Simulation summary

Calculations on MgZnSe2 in Pmn21 with PET-MAD-S 1.6 (machine-learned potential) yield a volume per atom of 24 Å³ per atom. With SG4, we obtain for TiTa₂C in Cmmm, #65 a volume per atom of 15 Å³ per atom. Calculations on C₂H₃HgClN in P2₁/m, #11 with r²SCAN+rVV10 yield a volume per atom of 13 Å³ per atom. With r²SCAN+rVV10, we obtain for CuP₂CrSe₆ in C2, #5 a volume per atom of 22 Å³ per atom. With SevenNet-l3i5 (machine-learned potential), we obtain for Ba₂Cu₂Cd₂Te₅ in P1, #1 (P1-ordered, unlike-pair fraction 59%) a volume per atom of 33 Å³ per atom. With SG4, we obtain for LaSc2Si4 in Immm (-0.5% biaxial strain in the (001) plane) a volume per atom of 19 Å³ per atom. With r²SCAN, we obtain for Y₂AsBi in P4/mmm, #123 a volume per atom of 28 Å³ per atom. With SevenNet-0 (machine-learned potential), we obtain for Be₂Zn₃S₅ in R3m, #160 (external pressure of 10 GPa) a volume per atom of 16 Å³ per atom. With HSE06, we obtain for InO (indium(II) oxide) in P4₁2₁2, #92 a volume per atom of 22 Å³ per atom. Calculations on Nb5Ag in Cmmm with PBEsol yield a volume per atom of 17 Å³ per atom. Calculations on Pb₂Zn₃S₂Se₃ in Imm2, #44 with AM05 yield a volume per atom of 26 Å³ per atom. With r²SCAN, we obtain for Co₃B (tricobalt boride) in I-42m, #121 (remark: doubtful) a volume per atom of 9 Å³ per atom. Experiment gives Co3B (Pnma) a volume of 9.54 Å³/atom (diffraction).